Sc4PtPd2Zn (space group R-3m) by HISS+SOC => theoretical band-gap energy 0.00 eV
Pb4CdS4Te (space group I4/m) by HSE06 hybrid DFT (remark: doubtful: it includes the strain energy of another functional's geometry) => formation energy -0.50 eV/atom
epsilon-iron monosilicide, 4 GPa by DFT (PBEsol) (remark: without LO-TO splitting) => highest Γ-point phonon frequency 493 cm-1; vs experimental value: FeSi (cubic, P213) at ambient pressure: highest zone-centre phonon 466 cm⁻¹ (single crystal, 20 K, infrared reflectivity with Kramers-Kronig analysis)
C20Cl14N4 (space group P-1), 3 GPa by TASK => theoretical lowest direct band-gap energy E_dir 1.553 eV
CrB-type yttrium monosilicide (space group Cmcm) by PET-MAD-S 1.6 (machine-learned potential) => volume 21.8 A^3/atom
ScSeF (space group C2/m) by vdW-DF-cx (remark: doubtful) => electron effective mass m* 0.97 m_e
MgIn2SiO6 (space group R-3) by DFT (PBEsol) => incompressibility 153 GPa
SrSb4O6Br2 (space group I4/mmm) by rVV10 => volume 18.6 A^3/atom
Nb5Pd (space group P4/mmm) by DFT (PBEsol) => volume 17.1 A^3/atom
ZnCuMo2O8 (space group P-1), at 16 GPa by MGGAC => net magnetic moment μ 0.08 μB per atom
AgSn2Sb (space group R-3m), -0.5% isotropic strain within the (0001) plane by DFT (PBEsol) => theoretical band-gap energy 0.00 eV
Pt2NiAl3 (space group P4/mmm) by DFT (PBEsol) => electronic DOS in a window of about ±0.2 eV centered on the Fermi energy 0.354 states/eV per atom
thallium pentasulfide (Tl2S5) (space group C2/m) by DFT (PBEsol) => volume 23.1 A^3/atom; vs experimental value: Tl2S5 (P212121): volume 25.97 Å³/atom (diffraction)
TiPtAl2 (space group P21/m) by DFT (PBEsol) => volume 15.0 A^3/atom
C4H4Cl2HgN2O (space group P21/c), 3 GPa by r2SCAN+D3(BJ) (remark: doubtful) => hole effective mass (harmonic mean over directions) 6.000 m_e
InSiO3 (space group P-31m) by HSE06 hybrid DFT => formation energy -2.04 eV/atom
ordered Ta0.5Nb0.5Al3 (space group Cmmm) by OFR2 => electronic DOS in a window of about ±0.4 eV centered on the Fermi energy 0.166 states/eV per atom
americium triiodide (AmI3) (space group P63/m) by r2SCAN meta-GGA => net magnetic moment μ 1.50 μB per atom
Ag3ZrF7 (space group R3m) by r2SCANh => threshold energy for strong absorption (10 per micrometer) 4.034 eV, R at 589 nm 7.101 %, real part of the complex refractive index at 589 nm 1.726, k at 589 nm 0.000, real part of the complex refractive index at 193 nm 1.889, k at 193 nm 0.288
Cu3As2O8 (space group P-1) by DFT (PBEsol) (remark: not the ground state; doubtful: two programs disagree under PBEsol) => electronic DOS in a window of about ±0.4 eV centered on the Fermi energy 0.267 states/eV per atom, DOS spin polarization near EF 12.57 %
C14H24CoN2O15P4 (space group C2/c) by optB88-vdW+U => largest local magnetic moment (spin contribution) 2.784 μ_B
NbCr2B4 (space group Immm) by r2SCAN-L => electronic DOS in a window of about ±0.2 eV centered on the Fermi energy 0.692 states/eV per atom
ordered Hf0.5Ti0.5ZrO (space group Cm) by MACE-MPA-0 (machine-learned potential) => vt (polycrystal) 3.032 km/s, Debye temperature (elastic) 409.5 K
C5H5NO3S (space group P21/c), 1.5 GPa by HSE06+D3 => lattice constant a 5.119 angstrom, b-axis lattice constant 14.95 angstrom, unit-cell edge length c 7.677 angstrom, ρ_calc 1.939 g cm⁻³, average nearest-neighbor distance 1.190 angstrom, minimum distance from O to its nearest neighbors 1.437 angstrom; vs experimental value: C5H5NO3S (P21/c): a = 5.428 Å (single crystal, 298 K, single-crystal X-ray diffraction, on the paper's own axes)
CaRh3Ge2 (space group P6/mmm), -2% uniaxial strain along [0001] by r2SCAN meta-GGA => theoretical band-gap energy 0.00 eV
Y2Co5P2 (space group P4/mmm) by MGGAC => electronic DOS in a window of about ±0.2 eV centered on the Fermi energy 0.383 states/eV per atom, DOS spin polarization near EF 12.69 %, largest local magnetic moment (spin contribution) 1.500 μ_B
Ti2SiGe (space group C2/m), -1% biaxial strain in the (100) plane by PET-OMat-S (machine-learned potential) => strain energy 1.210 meV per atom, mean in-plane stress (negative in compression) -1.325 GPa
Zr2SnS2Se4 (space group P3m1), in the Zr2TiS2Se4 lattice by mBEEF => theoretical band-gap energy 0.42 eV
AlS2 (space group P-1) by HSE06+D3 => theoretical lowest direct band-gap energy E_dir 2.576 eV, isotropic shear modulus μ (Hill approximation) 11.18 GPa, VRH Young's modulus 27.70 GPa, Poisson's ratio (Hill) 0.239
C3H3N3S3 (space group P-1), at 2 GPa by MGGAC => theoretical lowest direct band-gap energy E_dir 2.432 eV
PtSnSe3 (space group P1), Cm order by rev-vdW-DF2 => electronic DOS in a window of about ±0.4 eV centered on the Fermi energy 0.382 states/eV per atom
ZrSeTe (space group P63mc) by DFT-LDA => electronic DOS in a window of about ±0.2 eV centered on the Fermi energy 0.306 states/eV per atom